Simulation summary

According to DFT-PBE, a NiAg₃(110) slab (P4/mmm) (8.0 Å thick) (remark: doubtful: it includes the strain energy of another functional's geometry) has a surface energy per unit area of 0.99 J m-2.

According to DFT-PBE, an ordered In₀.₅Ga₀.₅N(10-10) slab (R-3m) (5.5 Å thick) has a calculated energy gap of 0.00 eV. As measured, In0.5Ga0.5N (alloy, wurtzite, P63mc) has a band gap of 1.75 eV (film, 295 K, optical absorption).

At the PBE+D3 level, a neutral tellurium vacancy (VTe) (site 2 of 2) in Mg₆SeSTe₄ (C2/m) (36-atom supercell, referenced to the pure elements) (remark: doubtful: it includes the strain energy of another functional's geometry) shows a formation energy of 3.04 eV.

At the DFT-PBEsol level, the (0001) surface of Ni3Sn-type LaAl3 (P63/mmc) (9.2 Å film) shows a calculated energy gap of 0.00 eV.

At the DFT-r2SCAN level, palladium on the copper site (PdCu) in cuprite Cu₂O (1-in-32 replacement) shows a calculated largest spacing between adjacent energy levels near the Fermi level of 0.456 eV and a calculated energy gap between occupied and unoccupied states of 0.000 eV. When undoped Cu2O (Pn-3m) is measured, the band gap is 2.2 eV (0 K).

According to DFT-PBE, InGa2Al3PN5 (Cm) has a ΔE_mix vs. P1 InGa₂Al₃P₆ and P1 InGa₂Al₃N₆ of 192.3 meV atom⁻¹.

At the LAK level, an YInN₂(001) slab (I4₁/amd) (9.3 Å thick) shows an electron affinity (EA) of 3.47 eV.

At the DFT-HSE06 level, a sheet of MoW2SeS5 (remark: doubtful) shows an electron affinity (EA) of 3.63 eV.

At the r²SCAN+rVV10 level, a NiB(001) slab (Cmcm) (10.4 Å thick) shows an E_vac − EF of 5.30 eV.

At the DFT (LDA) level, the (10-10) surface of hcp Ru (P63/mmc) (9.3 Å film) shows an E_vac − EF of 5.10 eV. As measured, it has a work function of 4.6 eV (single crystal, (10-10) face, recommended from several methods).

At the DFT (LDA) level, a neutral arsenic-on-aluminum antisite (AsAl) (site 2 of 5) in Al₅GaAs₂Sb₄ (C2) (36-atom host supercell) shows an average outward displacement of the defect's nearest neighbors of 0.099 Å and a largest atomic shift in the host crystal of 0.117 Å.

According to DFT-HSE06, Zr₂SnPtS₈ (C2/m) has a calculated energy gap of 1.35 eV.

According to DFT (LDA), As substituting for Ge (site 1 of 2) in Ge2Sn3 (C2/m) (1 in 12) has a density of states N(E) averaged over approximately EF ± 0.4 eV of 0.178 states/eV per atom.

According to DFT-PBE, a (111)-cut slab of Fe₃Ga (t ≈ 8 Å, outermost Fe atoms replaced with Ni) has an E_vac − EF of 4.72 eV.

According to DFT-PBE, the (11-20) surface of TiCu (P-6m2) (6.8 Å film) has a surface energy per unit area of 1.58 J m-2.

According to DFT-PBE, a ScB₂N₃(100) slab (C2/m) (15.9 Å thick) (remark: doubtful) has an E_vac − EF of 4.32 eV.

According to DFT-PBE, a (111)-cut slab of LiZn (thickness: approx. 14 Å) has a density of states N(E) averaged over approximately EF ± 0.2 eV of 0.392 states/eV per atom.

At the PET-OMat-S (machine-learned potential) level, HfNbN₂ (P-6m2) (remark: without LO-TO splitting) shows a maximum zone-center phonon frequency (no LO-TO splitting) of 635 cm-1.

At the DFT-r2SCAN level, Au₆AsPS₆ (R3) shows a hole conductivity effective mass (directional harmonic mean) of 0.960 mₑ.

According to PET-OMat-S (machine-learned potential), W₄Al₄BiSb₃ (Imm2) has a compression modulus of 145 GPa.

According to revPBE, ordered Ge₀.₂₅Si₀.₇₅ (Imm2) has an average volume per atom of 21.6 Å3/atom.

According to DFT-r2SCAN, a neutral aluminum vacancy (VAl) (site 2 of 2) in ordered Sc₀.₆₂₅Al₀.₃₇₅N (C2/m) (32-atom supercell, referenced to the pure elements) has a formation energy of 8.51 eV.

According to PET-OMat-S (machine-learned potential), ordered Mg₀.₇₅Zn₀.₂₅Se (Pm-3m) has a formation enthalpy of -1.02 eV per atom.

At the DFT (LDA) level, the (110) surface of Fe2CoNiB2 (Fmm2) (3.5 Å film) shows a calculated energy gap of 0.00 eV.

At the PET-OMat-S+D3(BJ) (machine-learned potential) level, an InAlPAs(010) slab (Pm) (10.2 Å thick) shows a surface energy per unit area of 0.83 J m-2.

According to DFT-PBEsol, oxygen on the nitrogen site (ON) (next to 5 Mo and 1 W) in ordered W₀.₂₅Mo₀.₇₅N (Fmm2) (1-in-12 replacement) has a density of states N(E) averaged over approximately EF ± 0.4 eV of 0.534 states/eV per atom.

According to PET-MAD-S 1.6 (machine-learned potential), Sc substituting for Y in C15 YIr2 (Fd-3m) (1 in 8) has an energy of substitution of 0.17 eV.

At the DFT (LDA) level, a face-centered cubic Co(111) slab (12.2 Å thick) shows a net spin moment of 1.63 μB per atom.

At the DFT (LDA) level, wurtzite MgS shows an average volume per atom of 21.8 Å3/atom. Measurements on MgS (Fm-3m) find a volume of 17.61 Å³/atom (diffraction).

At the optB88-vdW level, a sheet of HfZrTaSe6 (Cm) (1 layer) shows an E_vac − EF of 5.12 eV.

According to DFT-PBE, Hf₂ZrTi₅N₄ (Amm2) (remark: doubtful: it includes the strain energy of another functional's geometry) has a formation enthalpy of -1.29 eV per atom.

According to DFT-r2SCAN, GeO₂ (P6₃22) has a frequency of the highest optical mode at Γ in the computed cell of 1090 cm-1.